DFT results

Compound; Space group; Case; Functional; Result; experiment
CdSb-type ZnSb; -; at 8 gigapascals; DFT-LDA; V/N 20.9 A^3/atom; ZnSb (Pbca) at ambient pressure: volume 24.41 Å³/atom (diffraction)
MgFeO3; R-3; -; GGA-PBEsol; formation energy from the elements -1.84 eV/atom; -
cubic CaTiO3; Pm-3m; at 2.5 gigapascals; GGA-PBEsol; calculated band gap Eg 1.94 eV; CaTiO3 (perovskite, Pnma) at ambient pressure: band gap 3.5 eV (approximate)
MgZnO2; P4/mmm; under uniaxial strain of +2% in the [100] direction; DFT-LDA; static εr 16.0; -